First-principles data

Mo2W5C7 [P-6m2], Zr_W defect (site 1 of 3), 20% Zr-doped
functional: DFT-r2SCAN
lattice parameter a: 2.950 Å
cell parameter along the c axis: 20.01 Å
⟨d_NN⟩ (dopant site, 6-fold coordination): 2.351 Å
ΔV_atom/V_atom: 3.222 %

Sn4Au [I41/a], (110) surface, thickness t = 6.6 Å
functional: DFT (LDA)
electron work function: 4.30 eV

AlSr2BaO4F [I4/mcm], In_Sr defect, 1/8 substitution
functional: DFT-PBEsol
net spin magnetization integrated over the cell: 1 μB
largest atomic spin magnetic moment: 0.223 μB

alpha-trizinc divanadate, Zr_V defect, 1/4 substitution
functional: DFT-r2SCAN
substitution energy: 0.35 eV

double perovskite lanthanum zinc titanate, Sc_La defect, 1/8 substitution
functional: vdW-DF-cx
remark: doubtful: it includes the strain energy of another functional's geometry
substitution energy: 1.08 eV

ZrYGe, (100)-oriented film, roughly 8 angstroms thick, using the ordered phase's crystallographic axes, outermost yttrium atoms replaced by lanthanum
functional: WC
electron work function: 2.41 eV

Ni4HfP2 [P42/mnm], (001) surface, thickness t = 7.1 Å
functional: MACE-MPA-0 (machine-learned potential)
surface energy σ: 1.97 J/m2

ordered CdSe0.5Te0.5 [Pmc21], (110) surface, thickness t = 11.5 Å
functional: DFT-HSE06
calculated bandgap energy: 1.99 eV

Pt3AgCu2Al2 [Pmmm]
functional: r2SCAN+D3(BJ)+SOC
DOS near E_F (about ±0.4 eV): 0.246 states/eV per atom

Mg2CdHgSeTe3 [Pm]
functional: DFT-PBEsol
compression modulus: 41 GPa

Al2GaInO6 [C2/c], (001) surface, thickness t = 5.2 Å
functional: TM
ionization energy: 6.64 eV

Ga2ZnY3 [P-3m1], (10-10) surface, thickness t = 12.9 Å
functional: DFT-r2SCAN
surface energy σ: 1.23 J/m2

KC2N2I [C2/m]
functional: DFT-PBEsol
volume per atom: 24.9 Å3/atom

dihafnium nitride (Hf2N) [Pnnm], (001) surface, thickness t = 6.4 Å
functional: DFT-PBEsol
electron work function: 3.43 eV

ordered Sb2Se0.5Te2.5 [Imm2], Te_Sb^{0} defect (site 4 of 4), cell size N_atoms = 30
functional: DFT-PBEsol
DOS near E_F (about ±0.4 eV): 0.546 states/eV per atom

Y5Ge3O [P63/mcm], Sc substituting for Y (8-fold site), 1 in 20
functional: DFT-PBEsol
DOS near E_F (about ±0.4 eV): 0.418 states/eV per atom

WV2HfO10 [P4], v_O^{0} defect (next to 1 V), cell size N_atoms = 28
functional: DFT-HSE06
remark: doubtful
calculated widest band gap in the vicinity of the Fermi level: 2.075 eV

manganous bromide (MnBr2) [P63mc], V_Br^{0} defect (site 2 of 2), cell size N_atoms = 24
functional: r2SCAN50
calculated widest band gap in the vicinity of the Fermi level: 3.561 eV
calculated energy gap between occupied and unoccupied states: 3.173 eV
net spin magnetization integrated over the cell: 39 μB
largest atomic spin magnetic moment: 4.656 μB
measured: MnBr2 (P-3m1): band gap 5.1 eV (film, 2 layers, 1.7 K, scanning tunnelling spectroscopy)

GaCo2Y2 [P4/mbm]
functional: DFT-PBEsol
DOS near E_F (about ±0.4 eV): 0.930 states/eV per atom
spin polarisation near the Fermi level: -12.49 %
shear modulus (VRH average): 39.80 GPa
VRH Young's modulus: 104.9 GPa
second-order elastic constant C11: 136.9 GPa
second-order elastic constant C12: 65.39 GPa

ScAuSn [P63mc], (10-10) surface, 11.8 Å film
functional: HSEsol
remark: doubtful: it includes the strain energy of another functional's geometry
surface energy σ: 1.60 J/m2

Cu2GdGe2 [I4/mmm], (100) surface, thickness t = 4.0 Å
functional: DFT-PBEsol
remark: doubtful
DOS near E_F (about ±0.2 eV): 0.423 states/eV per atom

SnFeOsZr [P-43m]
functional: HISS
volume per atom: 15.7 Å3/atom

TaNiO4 [I41md], (110) surface, thickness t = 7.0 Å
functional: DFT-r2SCAN
ionization energy: 7.59 eV

Cr2LaSi2C [P4/mmm]
functional: PBEsol+DMFT
max. long-lived d moment (PM state): 0.627 μB
maximum equal-time d-shell moment: 1.991 μB